DFT results

ThPb3 (Pm-3m) by r2SCAN -> volume 29.3 Å³/atom [experiment: volume 28.68 Å³/atom (diffraction)]